Within DFT (r2SCAN), HfYAs₂ [R3̄m] is found to have a net magnetic moment μ of 0.00 Bohr magnetons per atom.
Within DFT (r2SCAN), TlHg₃ [Pm3̄m] is found to have a net magnetic moment μ of 0.00 Bohr magnetons per atom.
Within DFT-PBEsol, TcSc₂ [I4/mmm] is found to have a net magnetic moment μ of 0.00 Bohr magnetons per atom.
bismuth titanium niobate [P2₁] was studied in DFT (r2SCAN), where its net magnetic moment μ equals 0.00 Bohr magnetons per atom.
CaPrAlO4 [I4mm] was studied in DFT (r2SCAN) (remark: 4f moments left out), where its net magnetic moment μ equals 0.00 Bohr magnetons per atom.
In the lab, Fe4CoSiB2 (alloy, tetragonal Cr5B3 type, I4/mcm) shows a saturation moment per atom of 0.905 μB (5 K, SQUID magnetometry). Fe4CoSiB2 [I4/mcm] was studied in DFT (r2SCAN), where its net magnetic moment μ equals 1.26 Bohr magnetons per atom.
Fe₂Cs₄O₅ [C2/c] was studied in hybrid DFT (HSE06), where its net magnetic moment μ equals 0.00 Bohr magnetons per atom.
hexagonal C40 titanium disilicide was studied in DFT-PBEsol, where its net magnetic moment μ equals 0.00 Bohr magnetons per atom.